DFT results

r2SCAN run on Sr4BiSe2I(101) slab (I4/mmm, tetragonal) finished: γ_surf = 0.42 J m⁻²
r2SCAN+rVV10 run on In3AsSe3(11-1) slab (Pm, monoclinic) finished: γ_surf = 0.55 J m⁻²
r2SCAN run on AlHfTa5O16 (P2, monoclinic) finished: ρ_calc = 8.59 g cm⁻³, E_coh per atom = 7.29 eV/atom
r2SCAN+rVV10 run on Hf2ZrGe3Sb2Te (Pnma) finished: elongation of the equilibrium crystal shape = 1.05, flatness of the minimum-surface-energy crystal shape = 1.04, percentage of total facet area from the dominant form in the equilibrium morphology = 33 %, average surface energy of the equilibrium crystal shape = 1.29 J m⁻², nanoparticle formation energy (size 5 nm) = -0.416 eV/atom, equilibrium morphology sphericity = 0.95
r2SCAN+rVV10 run on HfZr2S3 (P4/nmm, tetragonal) finished: E_f = -1.62 eV/atom
r2SCAN run on Mg4W3TeO16 (P2, monoclinic), neutral vacancy on the oxygen sublattice, O-rich regime finished: defect formation enthalpy ΔH_f = 2.47 eV
r2SCAN+rVV10 run on CoSbS (Pca21, orthorhombic) finished: volume = 16.4 Å³/atom; vs measured: CoSbS (Pmn21): volume 17.15 Å³/atom (diffraction)
PBEsol run on beta-HfB2O5(11-1) slab finished: γ_surf = 1.11 J m⁻²
r2SCAN run on δ′-SrSiO3 finished: E_f = -3.25 eV/atom; vs measured: SrSiO3 (C2/c): formation enthalpy -371.2 kcal/mol (single crystal, 298 K)
r2SCAN run on Ti6O7N3 (Cm, monoclinic) finished: E_f = -2.79 eV/atom
r2SCAN run on half-Heusler ZrIrAs (F-43m) finished: E_f = -1.07 eV/atom
r2SCAN+U run on Mg3VO4 (P2/c, monoclinic) finished: net magnetic moment μ = 0.00 μB per atom
r2SCAN+rVV10 run on MgIrAl2 (P4/mmm, tetragonal) finished: modulus of rigidity (G) = 45 GPa, Young's modulus (Y) = 118 GPa
the study of a defect (r2SCAN+rVV10, against HSE06's band edges) run on RbCa2AsBr2 (P-3m1, trigonal), selenium dopant on a bromine site finished: defect formation energy for a midgap Fermi level, minimized over the allowed atomic chemical potentials = 0.41 eV
r2SCAN run on LiCa3FeO6 (R-3c, rhombohedral) finished: E_f = -2.57 eV/atom
HSE06 run on Se9S2 (C2, monoclinic) finished: net magnetic moment μ = 0.00 μB per atom
r2SCAN run on Ce3Si6N11 (P4bm), neutral N vacancy finished: change in total supercell magnetisation on introducing a vacancy = 1 μ_B
r2SCAN+rVV10 run on BaBi2Ru8O24 (R-3, rhombohedral) finished: net magnetic moment μ = 0.00 μB per atom
RPBE run on LaPd6Sn(114) slab (P4/mmm, tetragonal) (remark: on (114), nearest to La and Pd) finished: RPBE energy of CO2 fragments coadsorbed on neighboring sites = 0.10 eV
r2SCAN+U run on NiPtO3 (P-1) finished: modulus of rigidity (G) = 93 GPa, Young's modulus (Y) = 245 GPa
r2SCAN+rVV10 run on CdAl2SiSb4(102) slab (I-42m, tetragonal) finished: γ_surf = 0.70 J m⁻²
r2SCAN+rVV10 run on Ba2MgS3 (Pnma) finished: net magnetic moment μ = 0.00 μB per atom
r2SCAN+rVV10 run on Be2GaAlSbAsTe2 (R3m, rhombohedral) finished: volume = 24.1 Å³/atom
r2SCAN run on Li2NiAl (F-43m) finished: calculated energy gap = 0.00 eV